According to HISS, Cs2PbF2At2 (I4/mmm, #139) (under 1.5 GPa pressure) has a computed Eg of 3.69 eV.
According to r2SCAN, B3P2Sb (Imm2, #44) (under 6 GPa pressure) has a computed min. direct gap of 0.910 eV.
At the rev-vdW-DF2 level, BiSbOS2 (Ima2) shows a hole conductivity effective mass (directional harmonic mean) of 0.498 m₀.
According to HISS, Mg4CoPt3Sb4 (P-43m, #215) has a density of electronic states g(E) within roughly 0.4 eV on either side of the Fermi level of 0.337 states/eV per atom, a maximum zone-centre vibrational frequency of the computational cell of 279.4 cm^-1 and a mixing energy relative to MgCoSb and MgPtSb in the F-43m structure of -14.56 meV atom⁻¹.
At the SevenNet-l3i5 (machine-learned potential) level, Sr2GeO4 (I4/mmm) shows a formation energy from the elements of -2.42 eV atom⁻¹.
According to GW (G₀W₀@r2SCAN), magnesium hexafluorogermanate (Fm-3m, #225) (lattice parameters set to MgTiF6 values) has a computed Eg of 10.70 eV.
According to r2SCAN, CdMg3Se4 (R-3m) has a lowest ω_opt(Γ) (< 0 if imaginary) of 63.05 cm^-1, a one-third of the trace of the high-frequency dielectric tensor of 6.526, a zero-frequency electronic refractive index (directional average) of 2.555 and a birefringence Δn (ne − no) of -0.005.
According to PBEsol, Ti2PdNi3Al2 (P-4m2, #115) (shear strain of +4.5% between the [001] and [100] directions) has a lowest ω_opt(Γ) (< 0 if imaginary) of 84.70 cm^-1.
At the PBEsol level, Y2In2Se (R-3m, #166) shows a lowest ω_opt(Γ) (< 0 if imaginary) of 106.2 cm^-1, a phonon resistivity ρph perpendicular to c at T = 300 K of 37.87 micro-ohm cm, a ρc (phonon-limited, 300 K) of 30.14 micro-ohm cm, an electron-phonon coupling constant λ of 0.255 and an electron mean free path λ (300 K) of 11.63 nm.
According to PBEsol, wolframite-type GaTaO4 (P2/c) (+1% uniaxial strain along [100], other dimensions held) has a static εr of 23.1.
Experimentally, CdGa2O4 (Fd-3m) has a band gap of 3.5 eV (powder, diffuse reflectance). At the B3LYP level, cadmium gallate (P-42m, #111) shows a computed Eg of 3.27 eV.
At the PBEsol+SOC level, AuCrO2 (R-3m) (remark: not the ground state) shows a largest on-site spin moment of 2.821 Bohr magnetons and a largest magnitude of the atomic orbital moment μL of 0.025 Bohr magnetons.
According to SevenNet-l3i5 (machine-learned potential), RbCuSe (P-6m2) has a lowest ω_opt(Γ) (< 0 if imaginary) of 65.06 cm^-1.
At the r2SCAN level, ordered Cs0.25Rb0.75NaSe0.5Te0.5 (I4mm, #107) shows a one-third of the trace of the high-frequency dielectric tensor of 3.751, a zero-frequency electronic refractive index (directional average) of 1.937 and a birefringence Δn (ne − no) of -0.007.
At the HSE06 level, Hf2Nb2CN (Cmmm, #65) shows a computed Eg of 0.00 eV.
In experiments on MoTe2 (P63/mmc), the volume is 24.96 Å³/atom (diffraction). According to rev-vdW-DF2, alpha-molybdenum ditelluride has an atomic volume of 25.6 Å3/atom.
According to MACE-MPA-0 (machine-learned potential), Ru6ZnGaSn4 (P6/mmm, #191) has a c44 of 46.27 GPa, a Hill-averaged Poisson ratio of 0.402, a longitudinal sound speed in the polycrystalline material of 4.364 km s⁻¹, a transverse sound velocity vt of the polycrystalline aggregate of 1.769 km s⁻¹ and a Debye temperature ΘD from the average sound velocity of 224.0 K.
According to BEEF-vdW, TaAu (P21/m, #11) (lattice parameters set to VAu values) has an average electron speed at the Fermi level of 5.301 10⁵ m/s.
At the HSE06 level, KIrS2 (R3m, #160) (uniaxial [0001] strain of -1.5%) shows a computed Eg of 2.30 eV.
According to HSE06, Ti3VCr2N6 (C2/m) has a formation energy from the elements of -1.38 eV atom⁻¹.
At the HSE06 level, ScAgCuIn (F-43m) (+1% biaxial strain in the (001) plane) shows a density of electronic states g(E) within roughly 0.2 eV on either side of the Fermi level of 0.301 states/eV per atom, an average electron speed at the Fermi level of 7.272 10⁵ m/s, a total energy per atom referenced to zero strain of 0.866 meV atom⁻¹ and a mean in-plane normal stress in the tension-positive convention of 0.697 GPa.
According to PET-OMat-S (machine-learned potential), In3GaAsBi3 (R3m, #160) has a formation energy from the elements of 0.00 eV atom⁻¹.
According to MACE-MPA-0 (machine-learned potential), Rb3AlGa2Bi3H3 (R3, #146) has a Voigt–Reuss–Hill shear modulus of 9.48 GPa, a Young's modulus (Voigt–Reuss–Hill average) of 24.78 GPa, a maximum zone-centre vibrational frequency of the computational cell of 1457 cm^-1, a mixing energy relative to RbGaBiH and RbAlBiH in the P3m1 structure of 1.668 meV atom⁻¹, a Hill-averaged Poisson ratio of 0.307 and a longitudinal sound speed in the polycrystalline material of 2.582 km s⁻¹.
At the GAM level, MgSc2GeO6 (P-3m1, #164) (+1.6% biaxial strain in (0001), no Poisson relaxation) (remark: doubtful; without LO-TO splitting) shows a highest-frequency Γ mode without LO–TO splitting of 714 cm^-1.